## NbZr3C4 (R-3m), +0.5% biaxial strain parallel to (0001)
PBE results
calculated band gap: 0.00 eV

## ordered MgHf0.5Zr0.5O3 (P4/mmm)
PBEsol results
calculated band gap: 0.76 eV

## ordered Sc0.6In0.4N (I4/mmm), (001)-plane biaxial strain: -3%, cell clamped out of plane
PBE0 results
calculated band gap: 1.88 eV

## SnO2 (R32)
LDA results
calculated band gap: 2.33 eV
measured: SnO2 (phase not stated): band gap = 3.5 eV (before swift heavy ion irradiation)

## ordered In0.25Ga0.75BO3 (R32)
RPBE results
calculated band gap: 2.49 eV

## MgPbAs2 (P3m1), on the lattice of MgSnAs2
PBEsol results
calculated band gap: 0.00 eV

## Ti2ZrGeO8 (P2), ε_[010] = +3%, uniaxial
GLLB-SC results
calculated band gap: 4.82 eV

## Sr2ZrNbO6 (P4/mmm)
TPSS results
calculated band gap: 0.00 eV

## 1T-NiTe2 (P-3m1), +0.75% biaxial strain parallel to (10-10)
r2SCAN+rVV10 results
calculated band gap: 0.00 eV
measured: unstrained NiTe2 (P-3m1): band gap = 0 eV (a metal, no gap)

## GeSi2O6 (C222), (001)-plane biaxial strain: +1%, cell clamped out of plane
HSE06@PBE results
calculated band gap: 6.62 eV

## MnSiCO (Cm)
revTPSS results
calculated band gap: 1.34 eV

## LiOH (P4/nmm), (001)-plane biaxial strain: +2%, cell clamped out of plane
HSE06@PBE results
calculated band gap: 5.99 eV

## Sb4Ga3BN8 (Pm)
RPBE results
calculated band gap: 0.00 eV

## ZnCdMgO3 (Cm), [010]–[001] shear strain: +4.5%
HSE03 results
calculated band gap: 2.18 eV

## ordered W0.5Mo0.5S2 (P-6m2), +2.25% biaxial strain parallel to (0001)
PBE+D3(BJ) results
calculated band gap: 0.54 eV
measured: unstrained W0.5Mo0.5S2 (alloy, P63/mmc): band gap = 1.4 eV (photoluminescence at ambient conditions)

## ordered Ge0.4Si0.6C (P3m1), +3% biaxial strain parallel to (0001)
GW (G₀W₀@PBE) results
calculated band gap: 2.63 eV

## Be2TlBO3F2 (R32)
HSE06 results
calculated band gap: 5.81 eV

## cubic TiSrO3 (Pm-3m)
PW91 results
calculated band gap: 1.83 eV
measured: band gap = 3.2 eV (powder, photoelectrochemical photocurrent spectrum)

## CoNiRu (Imm2), on the lattice of CoNiCu
PBEsol results
calculated band gap: 0.00 eV

## ZrSc2PbO6 (R32)
HSEsol results
calculated band gap: 3.45 eV

## SnMgCSe (R3m), ε_[11-20] = -2.4%, uniaxial
RPBE results
remark: doubtful: so small a gap may close between the k-points
calculated band gap: 0.03 eV

## Ti3SrBa2O9 (Pmm2)
PBE results
remark: doubtful: the cell's symmetry or starting geometry may have kept it from a lower structure
calculated band gap: 1.85 eV

## InScO3 (R-3), -1% biaxial strain parallel to (0001)
r²SCAN results
calculated band gap: 3.71 eV

## Ba3P (P6_3/mcm), at 2 gigapascals
r²SCAN results
calculated band gap: 0.00 eV

## ordered Hf0.5Zr0.5S2 (P-3m1)
r²SCAN results
calculated band gap: 0.96 eV

## GaV3 (Pm-3n), lattice fixed to that of Nb3Ga
PBE results
calculated band gap: 0.00 eV
measured: unstrained GaV3 (phase not stated): band gap = 0 eV (a metal, no gap)

## Lu4PtCd (F-43m)
BLYP results
calculated band gap: 0.00 eV

## Nb5TaC5 (Cm)
AM05 results
calculated band gap: 0.00 eV

## B4N3P (P-6m2)
HSEsol results
calculated band gap: 0.39 eV

## Si2N2O (Cmc2_1), -2% biaxial strain parallel to (010)
HSE06 results
calculated band gap: 6.94 eV

## Hf2ZrS6 (P-3m1), -2.25% biaxial strain in the (0001) plane
HSE06@PBE results
calculated band gap: 1.52 eV

## W2Nb5TiC4 (Pm), ε_[001] = +1.6%, uniaxial
rSCAN results
calculated band gap: 0.00 eV